iron magnesium sulfide (FeMg3S8) (R-3, #148), -4.5% (11-20) biaxial strain, out-of-plane dimension fixed / GGA-PBEsol / theoretical band gap 0.26 eV
intermetallic LuYOsMg (F-43m, #216) / PET-MAD-S 1.6 (machine-learned potential) / lowest optical phonon at the zone centre (negative if imaginary) 94.37 cm⁻¹
cubic double perovskite barium yttrium niobate, ε_[111] = -0.75%, uniaxial / GGA-PBE / volume 15.3 Å³ per atom [measured: unstrained Ba2YNbO6 (Fm-3m): volume = 14.99 Å³/atom (diffraction)]
half-Heusler TaFeSb / GGA-PBEsol (remark: without LO-TO splitting) / top optical phonon 281 cm⁻¹
InGaNSb (P3m1, #156) / GGA-PBE / density of states within about 0.2 eV of the Fermi level 0.209 states/eV per atom
MoSSe (P63mc, #186) / CHGNet 0.3.0+D3(BJ) (machine-learned potential) / volume 18.4 Å³ per atom
ordered Al0.5Ga0.5N (P3m1, #156) / rev-vdW-DF2 / hole mass (harmonic mean over directions) 0.650 m_e
Cr3Mn3Zn2C2 (P4mm) / GGA-PBE / density of states within about 0.2 eV of the Fermi level 0.984 states/eV per atom / spin polarisation near the Fermi level 23.37 % / largest spin moment on one atom 2.461 μB
B7N4P3 (R3m, #160), +1.5% equibiaxial strain in (0001) / GGA-PBE / density of states within about 0.4 eV of the Fermi level 0.028 states/eV per atom
niobium titanium nitride (NbTiN2) (P-6m2, #187) / LDA (VWN) / density of states within about 0.2 eV of the Fermi level 0.454 states/eV per atom / mean Fermi velocity 3.731 10⁵ m/s
CrAu4 (I4/m), +0.5% uniaxial strain along [100] / GGA-PBE / net moment 0.77 μB per atom
intermetallic NbIr (Pmma, #51) / GGA-PBE / density of states within about 0.2 eV of the Fermi level 0.986 states/eV per atom
rubidium silver oxide (RbAgO) (I4/mmm, #139) / r²SCAN / volume 24.4 Å³ per atom [measured: volume = 23.74 Å³/atom (diffraction)]
Nowotny–Juza LiMgAs, ε_[001] = +0.75%, uniaxial / SevenNet-l3i5 (machine-learned potential) / volume 20.1 Å³ per atom
NbWSSe3 (P3m1) / LAK (remark: doubtful: it includes the strain energy of another functional's geometry) / energy of formation -0.74 eV per atom
stannite-type copper manganese tin sulfide / GGA-PBEsol / lattice constant a 5.418 Å / lattice constant c 10.69 Å / density 4.542 g/cm³ / mean distance to the nearest neighbour 2.306 Å [measured: a = 5.52, c = 10.812 Å (295 K, powder XRD), density = 4.343 g/cm³ (tetragonal, X-ray density)]
Sr2NiMoO6 (I4/m) / r²SCAN+rVV10 / theoretical band gap 1.70 eV [measured: Sr2NiMoO6 (I4/m): band gap = 2.1 eV (nanostructure, optical absorption)]
InB3As4 (P-43m) / CHGNet 0.3.0 (machine-learned potential) / volume 17.3 Å³ per atom
intermetallic PtBi4 (P4/nbm, #125) / r²SCAN (remark: doubtful) / density of states at the Fermi level 0.435 states/eV per atom
BaClI (F-43m, #216) / SCAN / theoretical smallest direct gap 4.915 eV
silver gallium ditelluride (C2/m, #12) / r²SCAN / theoretical band gap 0.00 eV [measured: AgGaTe2 (I-42d): band gap = 1.32 eV]
TaZrCN (P3m1), +2.4% uniaxial strain along [1-100], other dimensions held / WC / theoretical band gap 0.00 eV
calcium gallium silicide (Ca2GaSi) (Amm2, #38) / PET-OMAD-S (machine-learned potential) / energy of formation -0.55 eV per atom
ZrMoCl4 (P2/m) / rev-vdW-DF2 / density of states within about 0.2 eV of the Fermi level 0.323 states/eV per atom